SrTiO$_3$ (strontium titanium oxide) (space group Amm2) by PBEsol -> formation energy from the elements -3.24 eV atom⁻¹; vs experimental value: SrTiO3 (Pm-3m): formation enthalpy -400.9 kcal/mol (298 K)
hexagonal BN by PBE0 -> computed minimum direct band gap 5.559 eV; vs experimental value: BN (hexagonal (h-BN), P63/mmc): smallest direct gap 6.4 eV (film, 300 K, photocurrent spectroscopy)
Nb2AsP (space group Imm2) by PBE (remark: doubtful) -> electronic DOS in a window of about ±0.2 eV centered on the Fermi energy 0.194 states/eV per atom
Na$_2$CuF$_4$ (sodium copper fluoride) (space group P2$_1$/c), [010] axis strained uniaxially by +2% by SCAN (remark: doubtful) -> average electron effective mass 6.32 m0
WMoS3Se (space group Cm), -3% biaxial strain in the (100) plane by LDA -> hole effective mass m$_h$* harmonically averaged over directions 0.950 m0
Hg3ZnSe4 (space group P3m1) by PET-OMAD-S (machine-learned potential) -> formation energy from the elements -0.30 eV atom⁻¹
Mn$_2$CuAgIn$_8$ intermetallic (space group P422) by revTPSS -> net magnetic moment μ 0.01 μB per atom
NaInCl$_4$ (sodium indium chloride) (space group R$\bar{3}$m), at a pressure of 3 GPa by PBEsol -> average electron effective mass 0.44 m0